First-principles data

Q: What does DFT-LDA give for Ge4S2SeTe in Pm (+2% equibiaxial strain in (001)) (remark: doubtful)?
A: The energy relative to the unstrained cell is 5.543 meV/atom.

Task: estimate the DFT (PBE) result for FeNaO2 in C2/m (-0.5% equibiaxial strain in (100)).
Answer: volume 10.8 Å³ per atom
As measured, unstrained FeNaO2 (Pna21) has a volume of 13.60 Å³/atom (diffraction).

Task: estimate the DFT (PBEsol) result for CuPt-ordered Ga2PAs in R3m (-0.75% biaxial strain in the (11-20) plane) (remark: without LO-TO splitting).
Answer: top optical phonon 357 cm⁻¹

Q: What does B3PW91 give for CdPbSe2 in P3m1?
A: The calculated smallest direct gap is 2.639 eV.

Q: What does DFT (PBE) give for YCoGa5 in P4/mmm (+1.5% biaxial strain in the (001) plane)?
A: The density of states within about 0.2 eV of the Fermi level is 0.313 states/eV per atom, the energy relative to the unstrained cell is 3.793 meV/atom and the mean in-plane stress, positive in tension is 2.442 GPa.

Task: estimate the DFT-LDA result for AuLi3 in Pm-3m.
Answer: density of states within about 0.2 eV of the Fermi level 0.327 states/eV per atom

Q: What does TPSS give for BaPb3 in R-3m?
A: The density of states within about 0.4 eV of the Fermi level is 0.502 states/eV per atom.

Task: estimate the r2SCAN meta-GGA result for GeMn4S8 in F-43m.
Answer: net moment 0.98 μB per atom